DFT results

orthorhombic Dy3NiSn3 (Imm2) by DFT (r2SCAN) (remark: 4f levels left out) => theoretical band gap 0.00 eV
orthorhombic NbTe5 (Cmcm) by vdW-DF-cx => theoretical band gap 0.00 eV
orthorhombic Cu2CdSnTe2S2 (Fmm2) by hybrid DFT (HSE06) => theoretical band gap 0.63 eV
Y3Te2Se2 (C2/m) by r2SCAN+rVV10 => theoretical band gap 0.00 eV
triclinic potassium tetrasilicate (P-1) by hybrid DFT (HSE06) => theoretical band gap 6.27 eV
hexagonal Al4SiC4 by evGW0 => theoretical band gap 2.29 eV [experiment: band gap = 2.5 eV (hexagonal wurtzite-type Al4SiC4, phase modulated spectroscopic ellipsometry)]
rhombohedral Sb10Se3 (R-3m) by hybrid DFT (HSE06) => theoretical band gap 0.00 eV
triclinic potassium dimolybdate (P-1) by hybrid DFT (HSE06) => theoretical band gap 4.79 eV
trigonal molybdenum sulfide selenide (P-3m1) by G0W0 with spin-orbit coupling => theoretical band gap 1.21 eV [experiment: MoSeS (P3m1): optical gap = 1.68 eV (film, 1 layer, photoluminescence)]
orthorhombic strontium tellurate (Pbcn) by hybrid DFT (HSE06) => theoretical band gap 4.37 eV
tetragonal Nd(HCO2)(SO4)·H2O (P41) by hybrid DFT (HSE06) (remark: 4f levels left out) => theoretical band gap 6.44 eV
rhombohedral Sc4BSe3 (R-3m) by DFT (r2SCAN) => theoretical band gap 0.00 eV
hexagonal GdHI2 (P63/mmc) by hybrid DFT (HSE06) => theoretical band gap 3.71 eV
triclinic Ba4Ge2Te5Se3 (P1) by hybrid DFT (HSE06) => theoretical band gap 1.45 eV
rhombohedral Ra3Y4O9 (R32) by an optimally tuned hybrid with spin-orbit coupling => theoretical band gap 5.11 eV
orthorhombic Ag2PbGeS4 (Ama2) by hybrid DFT (HSE06) => theoretical band gap 2.31 eV [experiment: band gap = 1.68 eV (orthorhombic)]
perovskite lanthanum lutetium oxide by hybrid DFT (HSE06) => theoretical band gap 6.33 eV [experiment: optical gap = 5.6 eV (at an unstated temperature, on a single crystal)]
orthorhombic Ca3MgO4 (Cmmm) by r2SCAN0 => theoretical band gap 6.73 eV
Ga2GeS (I-42d) by DFT (r2SCAN) => theoretical band gap 1.18 eV
Cu2BeGeTe4 (I-4) by hybrid DFT (HSE06) => theoretical band gap 0.68 eV
triclinic GeSbS (P-1) by r2SCAN+rVV10 => theoretical band gap 0.12 eV
tetragonal silicon ditelluride (I-42d) by HSE06+D3 => theoretical band gap 1.24 eV
SrMgH4 (Cmc21) by hybrid DFT (HSE06) => theoretical band gap 3.71 eV
orthorhombic AuInTe2 (Ibam) by evGW0 => theoretical band gap 1.61 eV
monoclinic AgAuO2 (C2/m) by an optimally tuned hybrid with spin-orbit coupling => theoretical band gap 2.00 eV
tetragonal NaAlS2 (I-42d) by HSE06+D3 => theoretical band gap 4.90 eV
orthorhombic Zn2AlO2N (Cmc21) by DD-r2SCANH with spin-orbit coupling => theoretical band gap 4.25 eV
trigonal In2Ga4O9 (P-3c1) by an optimally tuned hybrid with spin-orbit coupling => theoretical band gap 4.41 eV
ν-dysprosium borate by r2SCAN0 (remark: 4f levels left out) => theoretical band gap 8.48 eV
cubic BaTiO3 (Pm-3m) by r2SCAN0 => theoretical band gap 4.32 eV [experiment: band gap = 3.41 eV (thermal gap from high-temperature equilibrium conductivity (above 600 C), conductivity minimum vs PO2)]
rhombohedral In3GaO6 (R-3) by DD-RSH-CAM with spin-orbit coupling => theoretical band gap 4.08 eV
orthorhombic Y3Ag4Sn4 (Immm) by DFT (r2SCAN) => theoretical band gap 0.00 eV